r2SCAN, from the Fermi surface predicts that K2Au3 [Immm] has a ⟨ħω_p⟩ of 4.21 eV.

r2SCAN, harmonic predicts that WTeO6 [R-3] (element: Te) has a lowest zone-center optical phonon frequency from r2SCAN (imaginary modes shown as negative) of 182 1/cm, a highest optical phonon frequency at the Gamma point calculated with r2SCAN without LO/TO splitting of 974 1/cm, a r2SCAN frequency of the softest cell-doubling mode (imaginary shown as negative) of 70 1/cm, a r²SCAN minimum phonon frequency (negative if imaginary, otherwise set to 0) of 0 1/cm, an upper limit of the r2SCAN phonon spectrum of 983 1/cm and a ⟨ωph⟩ (r2SCAN) of 409 1/cm.

r2SCAN with independent particles and HSE06's gap, where absorption reaches 1 per μm gives BCN [Amm2] (gap: HSE06, wavelength: 589, thickness: 500) a photon energy at α = 1 × 10⁴ cm⁻¹ of 1.47 eV.

anisotropic Eliashberg theory in PBEsol gives Mg2In intermetallic [P-62m] a superconducting critical temperature Tc (anisotropic Migdal–Eliashberg) of 0.3 K. In experiments on it, the superconducting temperature is 3.2 K.

r2SCAN, at 300 K with vibrations predicts that columbite-type zinc metavanadate has an equilibrium volume at room temperature (r2SCAN + phonons) of 10.15 Å3/atom. In the lab, ZnV2O6 (C2) shows a volume of 11.07 Å³/atom (diffraction).

r²SCAN predicts that Na2NbSbO6 [P21/c] has a high-frequency dielectric constant of 4.35, a lowest zone-centre optical mode frequency of 106 1/cm, a maximum phonon frequency ω_max at Γ (with NAC) of 880 1/cm and an average frequency ω_avg of the polar lattice vibrations of 214 1/cm.

r²SCAN predicts that YAuO3 [Pnma] has a mass per unit volume of 8.28 g cm⁻³, a ΔE vs. competing phases of 102 meV atom⁻¹ and a crystal binding energy relative to isolated atoms of 5.19 eV/atom.

HSE gives InTiO3 (indium titanium oxide) [P-31m] a heat of formation of -2.47 eV/atom.

r2SCAN+D4 gives mercury(II) fluoride [P-421m] a heat of formation of -1.62 eV/atom. When HgF2 (fluorite (C1), Fm-3m) is measured, the formation enthalpy is -422.6 kJ/mol (298.15 K).

r²SCAN predicts that CaRhBe4Ge2 (calcium rhodium beryllium germanide) [P4/mmm] has a V/N of 14.5 Å3/atom.

HSE predicts that Rb2Cr3Se4 [Cm] has a calculated energy band gap of 1.49 eV.

r²SCAN gives Li2MgSiS4 [I-4] a mass per unit volume of 1.99 g cm⁻³, a ΔE vs. competing phases of 0 meV atom⁻¹ and a crystal binding energy relative to isolated atoms of 4.01 eV/atom.

HSE predicts that HgInF4 (mercury indium fluoride) [P-1] has a V/N of 19.4 Å3/atom.

GGA-PBEsol gives HgInPb intermetallic [P3m1] an Allen–Dynes logarithmic average frequency of 3.2 meV, an intrinsic London penetration depth of 38 nm, a superconducting coherence length in the clean limit of 144 nm, a relative spread of the superconducting gap Δk across the Fermi surface of 25 % and a λ × mean-squared phonon energy of 39 meV².

r²SCAN gives Y2Ti3O9 [P-3c1] a magnetic moment of 0.00 Bohr magnetons per atom.

r²SCAN gives Cs2ZrSeCl4 [P4mm] a heat of formation of -2.15 eV/atom.

r2SCAN+U gives InAlMoO6 (indium aluminum molybdenum oxide) [P321] a V/N of 10.8 Å3/atom.

HSE predicts that NaTl3Th2Te6 (sodium thallium thorium telluride) [C2/m] has a calculated energy band gap of 1.57 eV.

HSE predicts that Cs3CuGe4 [Cmcm] has a calculated minimum vertical gap between the valence and conduction bands of 0.61 eV.

time-dependent LDA gives orthorhombic osmium diboride [Pmmn] an energy loss at the strongest EEL peak by time-dependent density functional theory of 28.4 eV.

r2SCAN+rVV10 gives CsInSBr2 [Cmce] a dn_avg/dP of 56.35 10⁻³ per GPa, a maximum M2 (longitudinal acoustic mode) of 105.2 10⁻¹⁵ s³/kg and a maximum n⁷p²/(ρv) for Brillouin scattering of 651 10⁻⁹ m² s/kg.

HSE gives Cs2BaO2 [I-42d] a magnetic moment of 0.00 Bohr magnetons per atom.

HSE gives LaGaSe2 (lanthanum gallium selenide) [R-3m] a calculated energy band gap of 1.39 eV.

r²SCAN gives half-Heusler MnNiSb a magnetic moment of 1.35 Bohr magnetons per atom. Measurements on it find a saturation moment per atom of 1.33 μB (C1_b half-Heusler).

DD-r2SCANH with spin-orbit coupling gives K2TeS2 [Imm2] a lowest direct band-to-band transition energy minus band gap in DD-r2SCANH of 0.06 eV.

GGA-PBEsol gives MgPd2Sn2 intermetallic [P-4m2] a mass per unit volume of 6.80 g cm⁻³ and a density of states at the Fermi level of 0.50 per eV per atom.

r2SCAN+rVV10 gives Ca3MgSi2 (calcium magnesium silicide) [Pmc21] a magnetic moment of 0.00 Bohr magnetons per atom.

r2SCAN+rVV10 gives tetragonal PTO [P4mm] a mass per unit volume of 7.96 g cm⁻³, a ΔE vs. competing phases of -40 meV atom⁻¹ and a crystal binding energy relative to isolated atoms of 5.91 eV/atom. Experiment gives PbTiO3 (P4mm) a density of 7.82 g/cm³ (macedonite, tetragonal perovskite).

vdW-DF3-opt2 predicts that tetradymite-type Sb2Te2Se [R-3m] has a ΔE vs. competing phases of -13 meV atom⁻¹ and a density of states at the Fermi level of 0.00 per eV per atom.

r2SCAN with independent particles and HSE06's gap, where absorption reaches 1 per μm gives Hg3Ge2O5 [C2] (remark: by direct transitions alone, 0.83 eV above the indirect gap) a photon energy at α = 1 × 10⁴ cm⁻¹ of 2.27 eV.

LDA predicts that Zr3Cu2 intermetallic [I4/mmm] has a magnetic moment of 0.00 Bohr magnetons per atom.

Boltzmann equation in r2SCAN gives Ce2N2Te [I4/mmm] (temperature: 300) an average lattice thermal conductivity at room temperature (r2SCAN) of 8.3 W m-1 K-1.